Calculated properties

* YRhH6 (space group No. 166), uniaxial strain ∥ [0001]: -3%: HSE06 hybrid DFT a-axis lattice constant 4.438 Å, lattice parameter c 11.23 Å, crystal density 5.145 g/cm^3, ⟨dNN⟩ 1.726 Å, minimum distance from H to its nearest neighbors 1.626 Å, distance from H to its farthest first-shell neighbor 1.626 Å
* GeIBr2 (space group No. 12), under 2 GPa: DFT-LDA calculated smallest direct gap 2.078 eV
* Y4GeBiSe2 (space group No. 74), under 1.5 GPa: r2SCAN meta-GGA a-axis lattice constant 8.353 Å, cell parameter along the b axis 8.382 Å, lattice parameter c 11.84 Å, crystal density 6.372 g/cm^3, ⟨dNN⟩ 2.918 Å, minimum distance from Se to its nearest neighbors 2.905 Å
* FePd3 (space group I4/mmm): EAM (force field) cell volume per atom 14.0 Å3/atom
* TaCoIrAl5 (space group No. 25): r2SCAN+rVV10 density of states within about 0.2 eV of the Fermi energy 0.457 states/eV per atom
* arsenic(II) sulfide (space group No. 15), under 3 GPa: MACE-MPA-0+D3(BJ) (machine-learned potential) cell volume per atom 21.8 Å3/atom [experiment: AsS (C2/c) at ambient pressure: volume = 25.07 Å³/atom (diffraction)]
* TaAl8 (space group No. 139), cell parameters taken from CrAl8: HSE06 hybrid DFT density of states within about 0.2 eV of the Fermi energy 0.491 states/eV per atom
* SrTiP2O8 (space group No. 164): HSE06 hybrid DFT calculated smallest direct gap 4.096 eV
* rhombohedral dibismuth tritelluride, uniaxial strain ∥ [0001]: +0.8%: rVV10 strain energy 0.207 meV/atom, σ (uniaxial, tension positive) 0.229 GPa
* Ag2Co3 (space group No. 139): PET-OMat-S (machine-learned potential) (remark: without LO-TO splitting) highest optical phonon frequency at Γ 216 cm⁻¹
* KNaMnCl6 (space group No. 5), UUD spin structure: PBE0 net spin moment 0.11 μB per atom
* Li2CdSnS4 (space group I-42m): PBEsol+D3(BJ) calculated smallest direct gap 1.907 eV [experiment: Li2CdSnS4 (Pmn21): band gap = 3.26 eV (powder, diffuse reflectance)]
* GeSi5 (space group P3m1), -1.2% uniaxial strain along [11-20]: PET-MAD-S 1.6 (machine-learned potential) strain energy 1.301 meV/atom, σ (uniaxial, tension positive) -1.734 GPa
* Pt3Cu2 (space group No. 166), under 20 GPa: DFT (PBEsol) cell volume per atom 12.8 Å3/atom
* Sn2TiSe3Te3 (space group No. 156): r2SCAN+rVV10 heat of formation -0.50 eV atom⁻¹
* CaTiH4 (space group R-3m): r2SCAN meta-GGA cell volume per atom 9.4 Å3/atom
* CH3F (space group P21/c): rMS-RPBEl (remark: doubtful) directionally averaged hole effective mass (harmonic mean) 3.304 m_0
* Ce2IrRh5B2 (space group I4/mmm): DFT (PBEsol) heat of formation -0.71 eV atom⁻¹
* As4Te3 (space group No. 166): HSE12s calculated bandgap energy 0.00 eV
* Ta5Cr3 (space group No. 123): WC density of states within about 0.2 eV of the Fermi energy 1.149 states/eV per atom
* Mo3S2Te4 (space group No. 156), under 1.5 GPa: HSE06+D3(BJ) cell volume per atom 20.7 Å3/atom
* Ba5Mg (space group No. 12): DFT (PBEsol) cell volume per atom 51.5 Å3/atom
* Pd3InSn3Bi (space group No. 25), under 4.5 GPa: DFT (PBEsol) crystal density 10.06 g/cm^3, ⟨dNN⟩ 2.743 Å, first-shell ⟨d⟩ at the Pd site 2.846 Å
* germanium disulphide (space group No. 137), uniaxial strain ∥ [001]: +3%: r2SCAN+D3(BJ) strain energy 1.424 meV/atom, σ (uniaxial, tension positive) 0.646 GPa